Simulation summary

Q: What does DFT-PBEsol give for Nb2RuCo3 (R-3m) (+1.5% biaxial strain in the (0001) plane)?
A: The atomic volume is 13.2 Å³ per atom.

Task: estimate the DFT-r2SCAN result for MnNa2SiSe4 (P-4) (+1% isotropic strain within the (100) plane).
Answer: net spin moment 0.00 μB/atom

Q: What does DFT-HSE06 give for Zn2HgCdS4 (I-42m) (remark: doubtful: it includes the strain energy of another functional's geometry)?
A: The heat of formation is -0.69 eV per atom.

Task: estimate the PBEsol+U result for TaNi2LaO6 (R3).
Answer: net spin moment 0.00 μB/atom

Q: What does DFT-r2SCAN give for NiCo3Ru3 (I4mm)?
A: The net spin moment is 1.22 μB/atom.

Task: estimate the DFT-HSE06 result for CuLiSr2P2 (Pmm2).
Answer: heat of formation -0.95 eV per atom

Task: estimate the ωB97X result for Rb2Ag2HfTe4 (C2/m) (-1% biaxial strain in the (001) plane).
Answer: computed direct gap Eg,dir 4.809 eV

Task: estimate the rev-vdW-DF2 result for CuC2N3 (Cmcm) (+2% uniaxial strain parallel to [001]).
Answer: electron effective mass 0.38 m0

Task: estimate the DFT (LDA) result for cubic Mg2Ge.
Answer: isotropic shear modulus μ (Hill approximation) 45.31 GPa, VRH Young's modulus 107.2 GPa, elastic tensor component C11 117.9 GPa, elastic tensor component C12 25.57 GPa, elastic tensor component C44 44.76 GPa and νH 0.183
Measurements on it find a shear modulus of 46.9 GPa (single crystal, isotropic average of measured single-crystal elastic constants), a C11 of 117.9 GPa, a C12 of 23 GPa and a C44 of 46.5 GPa.

Q: What does DFT-HSE06 give for NpAs2 (Cmce)?
A: The D(E) averaged from about 0.4 eV below to about 0.4 eV above EF is 0.348 states/eV per atom, the spin polarisation in the vicinity of the Fermi level is 54.49 % and the maximum local spin moment is 3.461 Bohr magnetons.
In the lab, NpAs2 (ZrSiS type, P4/nmm) shows an ordered moment of 1.45 μB (for Np).

Task: estimate the optB88-vdW result for TiCo (Pnma) (remark: doubtful: it includes the strain energy of another functional's geometry).
Answer: heat of formation -0.41 eV per atom
Experimentally, TiCo (Pm-3m) has a formation enthalpy of -82.6 kJ/mol (298 K, direct synthesis calorimetry).

Q: What does EAM (force field) give for NiPdPtFe (P2/m)?
A: The bulk modulus B0 is 193 GPa.